Simulation summary

compound	space group	case	experiment	theory	remark	calculated band-gap energy [eV]
Bi$_4$GeSe$_7$	P$\bar{3}$m1	-	-	r2SCANh	-	1.2
SrSi$_6$N$_8$	Imm2	-	band gap = 3.6 eV (powder, diffuse reflectance edge)	r2SCAN	-	3.7
tetragonal zircon BiVO$_4$	I4$_1$/amd	start: r²SCAN	-	GW (G0W0@r2SCAN)	-	4.1
Ag$_2$CdSiS$_4$	Pna2$_1$	-	Ag2CdSiS4 (Pmn21): band gap = 2.56 eV (powder, diffuse reflectance)	HSE06	-	2.5
Ca$_2$Al$_3$Sn	R$\bar{3}$m	-	-	r2SCAN	-	0.0
Sc$_3$Ni$_2$	P4/mbm	-	-	r2SCAN+rVV10	-	0.0
ZnSc2S4	Fd-3m	-	band gap = 2.07 eV (powder, diffuse reflectance)	HSE06	-	1.6
Tl$_2$PbZrSe$_4$	C2/c	-	-	r2SCAN	-	1.0
Nb$_2$CuSi$_2$	C2/m	-	-	r2SCAN+rVV10	-	0.0
Mg$_2$CdTe$_3$	Cc	-	-	r2SCAN	-	2.4
Hf4PdC3	P63/mmc	-	-	HSE06	-	0.0
RhAuBi$_4$	P2$_1$/c	-	-	r2SCAN+rVV10	-	0.0
La$_5$AlSi$_2$O$_{13}$	Pm	-	-	DD-RSH-CAM with spin-orbit coupling	-	7.6
Rb$_2$BaPt$_2$(CN)$_8$	P4/mmm	-	-	G0W0 with spin-orbit coupling	-	3.7
B3 BeSe	-	-	band gap = 4.2 eV	DD-r2SCANH with spin-orbit coupling	-	3.9
PbBi2Nb2O9	Cmc21	-	band gap = 2.88 eV	HSE06	-	3.7
Ti5NbMn4	P4/mmm	-	-	r2SCAN	-	0.0
CdInSbTe	R3m	-	-	evGW0	-	0.8
Cd$_2$ZnS$_3$	Imm2	-	-	HSE06	-	2.4
ordered CuIn$_{0.5}$Al$_{0.5}$O$_2$	P$\bar{3}$m1	-	-	HSE06	-	2.1
MgZn2Se3	Cc	-	-	r2SCAN	-	2.3
Sc$_2$GeS$_4$	Pnma	-	-	HSE06	-	1.9
W$_5$N$_6$	P6$_3$/mcm	-	-	r2SCAN	-	0.0
LiTiVO$_4$	Imma	-	-	r2SCAN+U	-	1.1
BaZn(BO$_3$)F	P$\bar{6}$	-	optical gap = 5.56 eV (UV cut-off)	evGW0	-	6.8
double perovskite La$_2$MgGeO$_6$	-	-	-	r2SCAN	-	4.9
SrNdCrO$_4$	I4mm	-	-	HSE06	4f levels left out	3.8
Na$_2$Pt(OH)$_6$	P$\bar{3}$	-	-	HSE06	-	4.5
CuAu-ordered Ga$_{0.5}$Al$_{0.5}$As	-	-	-	r2SCANh	-	2.0
In$_2$S	R$\bar{3}$m	-	-	HSEsol	-	0.0
Ag$_2$MnSiSe$_4$	Pmn2$_1$	-	-	HSE06	-	2.0
ordered MgTe$_{0.5}$Se$_{0.5}$	R3m	-	-	QSGW	-	4.0